DFT results

crystal & symmetry & functional & V/N [Å³/atom] & observed \\
\hline
Na2MnH2O & Cc & r2SCAN meta-GGA & 12.3 & - \\
tetragonal MgFeGe & P4/nmm & r2SCAN meta-GGA & 16.0 & - \\
monoclinic LaICl$_3$ & P2$_1$/m & r²SCAN+rVV10 & 30.5 & - \\
rhombohedral Ca$_2$MnTeO$_6$ & R-3 & r²SCAN+U & 12.3 & - \\
orthorhombic CaAl$_2$Se$_4$ & Cccm & r²SCAN+rVV10 & 24.9 & - \\
CsLaS2 & P63/mmc & r²SCAN+rVV10 & 32.2 & - \\
hexagonal Cs$_2$KP & P6$_3$/mmc & r²SCAN+rVV10 & 40.5 & - \\
monoclinic Hf$_3$Ta$_2$O$_{11}$ & P2$_1$/c & HSE06 hybrid DFT & 10.4 & - \\
tetragonal AlCrWO$_6$ & P4$_2$nm & r²SCAN+U & 10.0 & - \\
orthorhombic CaBe$_2$O$_3$ & Cmc2$_1$ & HSE06 hybrid DFT & 9.1 & - \\
Cs2CeF6 & P-3m1 & DFT (PBE) & 22.4 & - \\
orthorhombic potassium sulfate & Cmc2$_1$ & DFT (PBE) & 17.9 & K2SO4 (Pnma): volume 15.52 Å³/atom (296 K, diffraction) \\
MnNi6AlH & F-43m & r2SCAN meta-GGA & 10.1 & - \\
tetragonal SrU$_2$Se$_4$ & I-42d & DFT (PBE) & 25.1 & - \\
triclinic Tl$_2$C$_{15}$F$_2$ & P1 & r²SCAN+rVV10 & 11.8 & - \\
monoclinic NbV$_2$O$_6$ & Pc & r²SCAN+U & 10.7 & - \\